Ni3Cu3Sn2 (Pmm2) / DFT-PBE / lattice constant a: 4.349 Å / length of lattice vector b: 5.428 Å / c: 4.642 Å / ρ: 9.155 g cm⁻³ / mean NN distance: 2.605 Å / minimum first-shell coordination distance d_min of Ni: 2.572 Å
TaSbO5 (I4mm, no. 107), 4.5 GPa / DFT-PBE / lattice constant a: 5.299 Å / c: 9.036 Å / ρ: 5.010 g cm⁻³ / mean NN distance: 1.887 Å / minimum first-shell coordination distance d_min of O: 1.844 Å / largest O–ligand distance in the first coordination shell: 1.921 Å
γ-gallium selenide (R3m, no. 160), +2% biaxial strain parallel to (0001) / PBE+D3(BJ) / lattice constant a: 3.856 Å / c: 23.47 Å / ρ: 4.903 g cm⁻³ / mean NN distance: 2.479 Å / minimum first-shell coordination distance d_min of Ga: 2.454 Å / largest Ga–ligand distance in the first coordination shell: 2.504 Å [measured: unstrained GaSe (3-layer polytype, R3m): a = 3.75, c = 24 Å; unstrained GaSe (phase not stated): density = 5.03 g/cm³ (298 K)]
paramelaconite (Cu4O3) / DFT-PBE / lattice constant a: 5.942 Å / c: 9.856 Å / ρ: 5.768 g cm⁻³ / mean NN distance: 1.884 Å / minimum first-shell coordination distance d_min of Cu: 1.849 Å / largest Cu–ligand distance in the first coordination shell: 2.016 Å [measured: a = 5.837, c = 9.932 Å (paramelaconite), density = 6.04 g/cm³ (paramelaconite, tetragonal)]
LaYTa2O8 (C2, no. 5) / DFT-PBEsol / lattice constant a: 7.056 Å / length of lattice vector b: 11.13 Å / c: 5.085 Å / ρ: 7.759 g cm⁻³ / mean NN distance: 1.974 Å / cell angle beta (conventional cell): 129.7 degrees
Co3NiC2 (Pm, no. 6), -2.4% biaxial strain parallel to (001) / DFT-PBEsol / lattice constant a: 4.189 Å / length of lattice vector b: 2.774 Å / c: 4.506 Å / ρ: 8.230 g cm⁻³ / mean NN distance: 1.857 Å / minimum first-shell coordination distance d_min of Ni: 1.906 Å
EuZn3Si3 (P63/mmc, no. 194) / PBE+U / lattice constant a: 4.264 Å / c: 18.72 Å
Ag2NiSn (P4/nmm, no. 129) / DFT-PBEsol / lattice constant a: 4.215 Å / c: 7.259 Å / ρ: 10.12 g cm⁻³ / mean NN distance: 2.692 Å
diamond-cubic germanium (Fd-3m, no. 227) / DFT-PBE / lattice constant a: 5.768 Å / ρ: 5.028 g cm⁻³ / mean NN distance: 2.498 Å / minimum distance from Ge to any other atom: 2.498 Å [measured: a = 5.658 Å (diamond, table headed low temperature), density = 5.323 g/cm³ (cubic, 298 K)]
HfZrSe2Te2 (P-3m1, no. 164) / r2SCAN+D3(BJ) / lattice constant a: 3.862 Å / c: 12.96 Å / ρ: 6.771 g cm⁻³ / mean NN distance: 2.784 Å / minimum first-shell coordination distance d_min of Te: 2.859 Å / largest Te–ligand distance in the first coordination shell: 2.859 Å
Nb2O3Se (P3m1, no. 156), +3% biaxial strain parallel to (0001) / PBE+D3(BJ) / lattice constant a: 3.157 Å / c: 10.28 Å / ρ: 5.855 g cm⁻³ / mean NN distance: 2.200 Å / minimum first-shell coordination distance d_min of O: 2.071 Å / largest O–ligand distance in the first coordination shell: 2.306 Å
Cd2SSe (P4/mmm, no. 123) / DFT-PBEsol / lattice constant a: 3.909 Å / c: 5.532 Å / ρ: 6.599 g cm⁻³ / mean NN distance: 2.764 Å
Pb2InVO6 (Pmm2, no. 25), +2% biaxial strain parallel to (001) / rev-vdW-DF2 / lattice constant a: 3.861 Å / length of lattice vector b: 7.764 Å / c: 4.930 Å / ρ: 7.597 g cm⁻³ / mean NN distance: 1.987 Å / minimum first-shell coordination distance d_min of O: 1.652 Å
Hf2Co12P7 (P-6, no. 174), NSP calculation / DFT-PBEsol / lattice constant a: 8.803 Å / c: 3.477 Å / ρ: 9.116 g cm⁻³ / mean NN distance: 2.210 Å
ZrSi3O8 (R3m, no. 160), 1 GPa / DFT-PBE / lattice constant a: 5.450 Å / c: 28.05 Å / ρ: 2.095 g cm⁻³ / mean NN distance: 1.644 Å / minimum first-shell coordination distance d_min of Si: 1.604 Å / largest Si–ligand distance in the first coordination shell: 1.650 Å
EuHfP2 (R-3m), at 1.5 GPa / DFT-PBEsol / lattice constant a: 3.793 Å / c: 19.24 Å / ρ: 8.156 g cm⁻³ / mean NN distance: 2.670 Å / ⟨d⟩ from the Eu site to its 6 NNs: 2.811 Å
Zr6GaSn (P-6m2), -3% biaxial strain in the (0001) plane / DFT-PBE / lattice constant a: 6.038 Å / c: 5.230 Å / ρ: 7.399 g cm⁻³ / mean NN distance: 2.990 Å / minimum first-shell coordination distance d_min of Ga: 3.019 Å / largest Ga–ligand distance in the first coordination shell: 3.127 Å
Cs2PbCdCl6 (P4/mmm, no. 123), +0.5% biaxial strain parallel to (001) / DFT-PBEsol / lattice constant a: 5.502 Å / c: 10.67 Å / ρ: 4.105 g cm⁻³ / mean NN distance: 2.865 Å / minimum first-shell coordination distance d_min of Cl: 2.500 Å / largest Cl–ligand distance in the first coordination shell: 2.751 Å
PdNiGe2 (P21/m, no. 11), +3% biaxial strain parallel to (001) / DFT (LDA) / lattice constant a: 5.673 Å / length of lattice vector b: 3.571 Å / c: 5.724 Å / ρ: 8.890 g cm⁻³ / mean NN distance: 2.384 Å / minimum first-shell coordination distance d_min of Ni: 2.316 Å
In4Te2SeS (P3m1, no. 156) / PBE+D3(BJ) / lattice constant a: 4.130 Å / c: 16.93 Å / ρ: 5.483 g cm⁻³ / mean NN distance: 2.719 Å
TiBrCl (P4/nmm) / DFT-PBE / lattice constant a: 4.580 Å / c: 6.456 Å / ρ: 4.002 g cm⁻³ / mean NN distance: 2.791 Å
Li4RuIrO6 (C2, no. 5) / DFT-PBE / lattice constant a: 5.115 Å / length of lattice vector b: 8.845 Å / c: 5.180 Å / ρ: 6.260 g cm⁻³ / mean NN distance: 2.049 Å / cell angle beta (conventional cell): 109.2 degrees
Ga2TeSe (R3m) / PBE+D3(BJ) / lattice constant a: 3.939 Å / c: 24.30 Å / ρ: 5.278 g cm⁻³ / mean NN distance: 2.517 Å / minimum first-shell coordination distance d_min of Te: 2.638 Å / largest Te–ligand distance in the first coordination shell: 2.638 Å
FeMo2 (P-3m1), P-3m1 order with 50% unlike pairs / DFT-PBEsol / lattice constant a: 4.349 Å / c: 2.577 Å / ρ: 9.748 g cm⁻³ / mean NN distance: 2.577 Å
LiCuTi4S8 (F-43m, no. 216), uniaxially strained by +1% along [111] / DFT-PBE / lattice constant a: 10.09 Å / ρ: 3.350 g cm⁻³ / mean NN distance: 2.339 Å / minimum first-shell coordination distance d_min of Cu: 2.274 Å / largest Cu–ligand distance in the first coordination shell: 2.279 Å / average lateral strain: -0.305 %
Mg4Ni3 (C2/m, no. 12), -1.5% biaxial strain parallel to (001) / DFT-PBEsol / lattice constant a: 9.704 Å / length of lattice vector b: 4.146 Å / c: 5.998 Å / ρ: 4.137 g cm⁻³ / mean NN distance: 2.464 Å / minimum first-shell coordination distance d_min of Ni: 2.331 Å
YScInN3 (P3m1, no. 156) / DFT-r2SCAN / lattice constant a: 3.340 Å / c: 8.019 Å / ρ: 6.232 g cm⁻³ / mean NN distance: 2.323 Å
Sr2Cu3InO7 (Pmmm), +2% uniaxial strain along [001] / DFT-PBE / lattice constant a: 3.650 Å / length of lattice vector b: 3.873 Å / c: 11.78 Å / ρ: 5.910 g cm⁻³ / mean NN distance: 2.056 Å / minimum first-shell coordination distance d_min of In: 2.333 Å
Al3Ni2 (R-3m, no. 166) / DFT-PBE / lattice constant a: 2.774 Å / c: 30.95 Å / ρ: 4.789 g cm⁻³ / mean NN distance: 2.500 Å / minimum first-shell coordination distance d_min of Al: 2.432 Å / largest Al–ligand distance in the first coordination shell: 2.840 Å [measured: Al3Ni2 (P-3m1): density = 4.787 g/cm³ (X-ray)]
MgSc6HfO12 (C2, no. 5), -1% biaxial strain parallel to (001) / DFT-PBE / lattice constant a: 11.59 Å / length of lattice vector b: 9.071 Å / c: 5.843 Å / ρ: 3.913 g cm⁻³ / mean NN distance: 1.989 Å / minimum first-shell coordination distance d_min of Mg: 2.122 Å
In6Ga2Te7S (Amm2, no. 38) / DFT-r2SCAN / lattice constant a: 6.921 Å / length of lattice vector b: 12.02 Å / c: 12.04 Å / ρ: 5.814 g cm⁻³ / mean NN distance: 2.836 Å / minimum first-shell coordination distance d_min of S: 2.497 Å
ZrPtS2Te2, nanosheet / DFT-PBE / lattice constant a: 3.784 Å / length of lattice vector b: 6.269 Å / mean NN distance: 2.553 Å / out-of-plane distance between the outermost atoms: 3.465 Å